DFT results

Compound & Symmetry & System & Functional & Result & observed \\
\hline
rutile-type SiO$_2$ & - & external pressure of 9 GPa & PBEsol & density 4.352 g/cm³; mean distance to the nearest neighbour 1.757 Å; shortest distance from Si to another atom 1.757 Å & SiO2 (stishovite, P42/mnm) at ambient pressure: density 4.285 g/cm³ (296 K, X-ray diffraction) \\
Co$_4$InP & P$\bar{6}$m2 & - & PBE & density 8.590 g/cm³; mean distance to the nearest neighbour 2.383 Å; lattice constant a 4.107 Å; lattice constant c 5.048 Å; mean distance from the In site to its 11 nearest neighbours 2.586 Å & - \\
MgS & P63mc & - & r2SCAN & density 2.073 g/cm³; mean distance to the nearest neighbour 2.447 Å; lattice constant a 4.002 Å; lattice constant c 26.04 Å; mean distance from the Mg site to its 4 nearest neighbours 2.448 Å & MgS (cubic, Fm-3m): density 2.68 g/cm³ (298 K) \\
ordered Sn$_{0.5}$Ge$_{0.5}$S & P1 & - & rev-vdW-DF2 & density 4.657 g/cm³; mean distance to the nearest neighbour 2.514 Å; lattice constant a 5.786 Å; lattice constant b 5.794 Å; lattice constant c 10.94 Å & - \\
ordered SnSe$_{0.75}$S$_{1.25}$ & Cm & - & PBE+D3(BJ) & density 5.089 g/cm³; mean distance to the nearest neighbour 2.620 Å; lattice constant a 12.92 Å; lattice constant b 7.466 Å; lattice constant c 5.901 Å; β of the conventional cell 90.28 ° & - \\
Zn2Br3I & P-6m2 & - & LDA & density 4.851 g/cm³; mean distance to the nearest neighbour 2.525 Å; lattice constant a 4.374 Å; lattice constant c 10.28 Å; mean distance from the Zn site to its 5 nearest neighbours 2.543 Å & - \\
LuNi$_2$ Laves phase & - & +0.8% [001] uniaxial strain & PBE & density 10.90 g/cm³; mean distance to the nearest neighbour 2.642 Å; shortest distance from Lu to its first shell of neighbours 2.931 Å; longest distance from Lu to its first shell of neighbours 3.070 Å; mean transverse strain -0.279 % & - \\
Mo$_3$VS$_4$Se$_4$ & P3m1 & - & PBE+D3(BJ) & density 5.919 g/cm³; mean distance to the nearest neighbour 2.430 Å; lattice constant a 3.211 Å; lattice constant c 24.59 Å; mean distance from the V site to its 6 nearest neighbours 2.413 Å & - \\
WO$_2$ & R3m & - & PBE+D3(BJ) & density 10.33 g/cm³; mean distance to the nearest neighbour 2.051 Å; lattice constant a 2.831 Å; lattice constant c 15.00 Å; shortest distance from W to another atom 2.051 Å & WO2 (P21/c): density 10.8 g/cm³ \\
A15 V$_3$Ge & Pm$\bar{3}$n & - & PBE & density 6.888 g/cm³; mean distance to the nearest neighbour 2.457 Å; lattice constant a 4.773 Å; mean distance from the Ge site to its 12 nearest neighbours 2.668 Å & a = 4.785 Å (diffraction) \\
ordered W$_{0.75}$Mo$_{0.25}$ & Pm$\bar{3}$n & - & PBEsol & density 16.98 g/cm³; mean distance to the nearest neighbour 2.585 Å; lattice constant a 5.021 Å; mean distance from the Mo site to its 12 nearest neighbours 2.807 Å & - \\
Cu$_3$Au$_3$Sn$_2$ & P$\bar{6}$m2 & - & PBEsol & density 12.71 g/cm³; lattice constant a 6.020 Å; lattice constant c 4.242 Å; mean distance from the Cu site to its 12 nearest neighbours 2.867 Å & - \\
TaIr$_2$Ag & Fm$\bar{3}$m & - & PBE & density 17.50 g/cm³; mean distance to the nearest neighbour 2.748 Å; lattice constant a 6.345 Å; mean distance from the Ir site to its 8 nearest neighbours 2.748 Å & - \\
SbB$_2$P$_3$ & P3m1 & - & PBE & density 4.104 g/cm³; mean distance to the nearest neighbour 2.061 Å; lattice constant a 3.186 Å; lattice constant c 10.88 Å; mean distance from the Sb site to its 4 nearest neighbours 3.045 Å & - \\
rock salt TaC & Fm$\bar{3}$m & - & PBE & density 14.31 g/cm³; mean distance to the nearest neighbour 2.237 Å; lattice constant a 4.474 Å; mean distance from the Ta site to its 6 nearest neighbours 2.237 Å & density 14.65 g/cm³ (cubic, single crystal, 298 K), a = 4.446 Å (NaCl type (B1)) \\
ZrTi2NbSi8 & Amm2 & - & PBEsol & density 4.760 g/cm³; mean distance to the nearest neighbour 2.511 Å; lattice constant a 7.182 Å; lattice constant b 3.555 Å; lattice constant c 13.79 Å; mean distance from the Zr site to its 10 nearest neighbours 2.748 Å & - \\